orthorhombic IrCrS [Cmcm, #63] | HSE06+D3(BJ) | ΔEf -0.04 eV atom⁻¹
cubic platinum digermanide [Fm-3m, #225] | r2SCAN+rVV10 | V/N 18.0 A^3/atom; vs observed: PtGe2 (Pnnm): volume = 17.39 Å³/atom (diffraction)
trigonal V₂NbTa₃C₆ [P3m1, #156] | PET-OMAD-S (machine-learned potential) | frequency of the lowest Γ-point optical mode (negative values denote imaginary frequencies) 68.42 1/cm
cubic MnRh [Pm-3m, #221], fixed RhGa cell | AM05 (remark: without LO-TO splitting) | maximum zone-center phonon frequency (no LO-TO splitting) 228 1/cm
Zr2PtH2 [I4/mmm] | DFT (PBEsol) | ΔEf -0.76 eV atom⁻¹
triclinic AlGaZnS₃O [P1, #1] | HSE06 hybrid DFT | average distance from O to its 3 nearest neighbors 1.898 Å
orthorhombic Zn₃AuCu₂La₃Mg₃ [Imm2, #44] | DFT (PBEsol) | ΔEf -0.31 eV atom⁻¹
triclinic AuZrCl₆ [P-1, #2] | r2SCAN+D3(BJ) | a-axis length 5.994 Å | length of lattice vector b 6.447 Å | length of lattice vector c 6.615 Å | density ρ 4.137 g cm⁻³ | average distance from each atom to its closest neighbor 2.422 Å | minimum distance from Au to its nearest neighbors 2.433 Å
orthorhombic TiCd₂Se₂S₂ [Fmm2, #42], fixed Cd₂SnSe₂S₂ cell | r2SCAN meta-GGA | frequency of the lowest Γ-point optical mode (negative values denote imaginary frequencies) 43.61 1/cm | ε∞ (isotropic average) 6.080 | isotropically averaged refractive index n(λ → ∞) 2.466
Ta2VMo [Fm-3m] | MACE-MPA-0 (machine-learned potential) | frequency of the lowest Γ-point optical mode (negative values denote imaginary frequencies) 140.1 1/cm
2H-Si₀.₅Ge₀.₅ | DFT (PBEsol) | ΔEf 0.03 eV atom⁻¹
orthorhombic Be₂PN₃ [Cmc2₁, #36], +0.75% strain applied along the [001] axis | HSE06+BSE | n(589 nm) with excitonic effects 2.184
MgHf3C4 [Pm-3m] | DFT (PBEsol) | ΔEf -0.38 eV atom⁻¹
tetragonal AlTi₂NbB [P4/mmm, #123], fixed HfTi₂AlB cell | DFT (PBEsol) | frequency of the lowest Γ-point optical mode (negative values denote imaginary frequencies) 151.5 1/cm
NiCu2 [P-3m1] | vdW-DF2 | V/N 12.5 A^3/atom
cubic SnInPd [F-43m, #216] | TM | V/N 21.7 A^3/atom